Calculated properties

Measurements on PbFCl (P4/nmm) find a volume of 20.40 Å³/atom (diffraction).
Q: What does DFT-LDA give for matlockite (PbFCl)?
A: The volume is 19 Å³/atom.

Q: What does PET-OMat-S (machine-learned potential) give for IrMoO5 (Amm2) (-1.6% isotropic strain within the (001) plane)?
A: The volume is 13 Å³/atom.

Task: estimate the MACE-MPA-0 (machine-learned potential) result for Bi2TiAlO6 (P4/mmm).
Answer: volume 12 Å³/atom

Q: What does MACE-MPA-0 (machine-learned potential) give for BAlSb2 (P-4m2) ([110] axis strained uniaxially by -1.2%)?
A: The volume is 24 Å³/atom.

Task: estimate the RPBE result for YGaAlN3 (Imm2).
Answer: volume 11 Å³/atom

In experiments on InSb (F-43m), the volume is 33.98 Å³/atom (diffraction).
Q: What does PET-OMAD-S+D3(BJ) (machine-learned potential) give for wurtzite InSb (P63mc)?
A: The volume is 33 Å³/atom.

Experimentally, Au (Fm-3m) has a volume of 16.96 Å³/atom (diffraction).
Q: What does DFT (PBEsol) give for fcc Au?
A: The volume is 17 Å³/atom.

Experimentally, InN (P63mc) has a volume of 15.39 Å³/atom (diffraction).
Q: What does GFN1-xTB (tight binding) give for InN (P63/mmc)?
A: The volume is 15 Å³/atom.

Task: estimate the DFT (PBEsol) result for Zn2SeS (P3m1) ([11-20] axis strained uniaxially by +2%).
Answer: volume 21 Å³/atom

Task: estimate the PET-OMAD-S (machine-learned potential) result for HfSiC2 (R3m).
Answer: volume 13 Å³/atom

Measurements on unstrained Ni6BSi2 (P-62m) find a volume of 10.38 Å³/atom (diffraction).
Task: estimate the DFT (PBEsol) result for Ni6BSi2 (P-62m) (-0.8% isotropic strain within the (10-10) plane).
Answer: volume 10 Å³/atom

Q: What does DFT-LDA give for ZrIr4Zn (F-43m)?
A: The volume is 16 Å³/atom.